Compound & Space group & Case & Functional & Remark & Calculated band-gap energy [eV] & lab value \\
\hline
Al$_{5}$In$_{2}$As$_{5}$Sb$_{2}$ & R3m & - & HSE06 & - & 1.2 & - \\
ZnCa$_{3}$O$_{4}$ & Cmmm & uniaxial strain ε = -0.8% along [001] & optB88-vdW & - & 3.0 & - \\
ordered Sr$_{0.5}$Ca$_{0.5}$Cd$_{2}$O$_{3}$ & C2 & - & PBEsol & - & 0.9 & - \\
Ga$_{2}$V$_{5}$ZrN$_{2}$ & Amm2 & - & vdW-DF3-opt1 & - & 0.0 & - \\
Li$_{2}$RbSbBr$_{6}$ & R$\bar{3}$ & biaxially strained by +1.6% in the (0001) plane, cell otherwise fixed & r²SCAN & - & 3.2 & - \\
Co$_{2}$ScBSi & I4mm & - & HSE06 & - & 0.0 & - \\
KSbS$_{2}$ & C2/c & uniaxial strain ε = +1.5% along [010] & B1WC & - & 2.4 & unstrained KSbS2 (C2/c): band gap 1.67 eV (polycrystal, 300 K, database entry flagged as not calculated) \\
Al$_{2}$Mg$_{2}$S$_{3}$Te$_{2}$ & P$\bar{3}$m1 & biaxially strained by -0.8% in the (0001) plane & M06 & - & 3.6 & - \\
ordered Ba$_{0.25}$Sr$_{0.5}$Ca$_{0.25}$Se & P2/m & uniaxial strain ∥ [100]: -3%, transverse dimensions constant & r²SCAN & - & 2.4 & - \\
hafnium triselenide (HfSe$_{3}$) & P2$_{1}$/m & uniaxial strain ∥ [010]: +1.5%, transverse dimensions constant & rVV10 & - & 0.2 & unstrained HfSe3 (ZrSe3 type, P21/m): optical gap 1.02 eV (diffuse reflectance spectroscopy) \\
BaSr3S4 & P4/mmm & - & LDA (VWN) & - & 2.2 & - \\
B-type lutetium(III) oxide & - & - & PBEsol & - & 3.9 & Lu2O3 (cubic, Ia-3): band gap 5.8 eV \\
GaCsTe$_{2}$ & C2 & - & HSE06 & - & 2.3 & - \\
orthorhombic bismuth metasilicate & Cmc2$_{1}$ & uniaxial strain ∥ [100]: -3%, transverse dimensions constant & r²SCAN & - & 3.1 & - \\
TiNb4 & C2/m & - & r²SCAN & - & 0.0 & - \\
chalcopyrite AgGaS2 & I-42d & - & HSE06 & - & 2.2 & band gap 2.55 eV (chalcopyrite) \\
ThSrCl$_{6}$ & R$\bar{3}$ & +2.25% shear, axes [11$\bar{2}$0] and [0001] & RS-DDH & doubtful: the k-points may have missed a band edge, or a crossing of bands & 8.2 & - \\
ordered Cd$_{0.5}$Zn$_{0.5}$Se$_{0.5}$Te$_{0.5}$ & R3m & - & LDA & - & 0.0 & - \\
In2Sb2S3Se3 & R3m & - & rVV10 & - & 0.7 & - \\
W$_{3}$N$_{2}$ & R$\bar{3}$m & - & HSE06 & - & 0.0 & - \\
Rh$_{2}$Ta & Cmmm & biaxially strained by -0.8% in the (001) plane & HSE06 & - & 0.0 & - \\
RbLi2Bi & Pmmn & on the lattice of CsLi2Bi & PBEsol & doubtful: the gap is so narrow that the bands may be crossed or inverted & 0.1 & - \\
Y2Co2RhSn & C2/m & on the lattice of Y2Co2RhGe & HSE06 & - & 0.0 & - \\
CdBeSeTe & Cc & - & HSE06 & - & 2.6 & - \\